First-principles data

Task: estimate the revPBE+D3 result for cubic Cs2AgSbCl6.
Answer: theoretical E_gap 1.40 eV

Q: What does revPBE+D3 give for CaV2O6 (No. 12) (remark: it relaxed far from the starting structure)?
A: The theoretical E_gap is 2.65 eV.

Experiment gives Dy4GaSbS9 (Aea2) a band gap of 2.58 eV (orthorhombic).
Q: What does HISS give for Dy4GaSbS9 (Aea2) (on the r2SCAN structure) (remark: 4f levels left out)?
A: The theoretical E_gap is 3.54 eV.

Task: estimate the CAM-B3LYP result for ErBiW2O9 (Pnma) (on the r2SCAN structure) (remark: 4f levels left out).
Answer: theoretical E_gap 7.20 eV

Experiment gives Ba2InSbSe5 (Cmc21) a band gap of 1.92 eV (powder).
Task: estimate the DD-RSH-CAM with spin-orbit coupling result for Ba2InSbSe5 (No. 36) (r2SCAN+rVV10 optimized structure).
Answer: theoretical E_gap 1.68 eV

Experiment gives GaP (F-43m) a band gap of 2.24 eV (p-type).
Q: What does QSGW with the vertex give for GaP (based on the r2SCAN crystal structure)?
A: The theoretical E_gap is 2.50 eV.

Experiment gives AgAlSe2 (I-42d) a band gap of 2.7 eV (powder, diffuse reflectance).
Task: estimate the hybrid DFT (HSE06) result for chalcopyrite AgAlSe2 (based on the r2SCAN crystal structure).
Answer: theoretical E_gap 2.28 eV

Experimentally, Zn2Mo3O8 (P63mc) has a band gap of 1.9 eV.
Q: What does LC-ωPBE give for Zn2Mo3O8 (No. 186) (cell and ions relaxed in r2SCAN+U)?
A: The theoretical E_gap is 8.36 eV.

Experiment gives OsP2 (Pnnm) a band gap of 1.13 eV (powder, 298 K, diffuse reflectance).
Task: estimate the G₀W₀@r2SCAN, plus r2SCAN's shift by spin-orbit coupling result for marcasite-type OsP2 (Pnnm) (on the r2SCAN structure).
Answer: theoretical E_gap 1.14 eV

When Cu2ZnGeS4 (I-4) is measured, the band gap is 2.11 eV (10 K, optical transmission).
Q: What does DFT (r2SCAN) give for kesterite Cu2ZnGeS4?
A: The theoretical E_gap is 1.02 eV.

In the lab, Bi2Te3 (R-3m) shows a band gap of 0.14 eV (300 K, optical absorption).
Task: estimate the QSGW result for rhombohedral Bi2Te3 (r2SCAN+rVV10 optimized structure).
Answer: theoretical E_gap 0.95 eV

Measurements on GdScS3 (Pnma) find a band gap of 2.1 eV (optical band gap).
Q: What does vdW-DF-cx give for GdScS3 (No. 62)?
A: The theoretical E_gap is 1.15 eV.

When PbS (Fm-3m) is measured, the band gap is 0.42 eV (NaCl type, 300 K, direct).
Task: estimate the hybrid DFT (HSE06) result for galena (PbS) (Fm-3m).
Answer: theoretical E_gap 0.85 eV

When OsS2 (Pa-3) is measured, the optical gap is 2.0 eV (298 K).
Q: What does r2SCAN0 give for erlichmanite (OsS2)?
A: The theoretical E_gap is 2.01 eV.

Q: What does HSE06 with spin-orbit coupling give for Bi6Cu3S10I (Pnma) (on the r2SCAN structure)?
A: The theoretical E_gap is 0.98 eV.

Task: estimate the LAK result for α-B6O.
Answer: theoretical E_gap 2.32 eV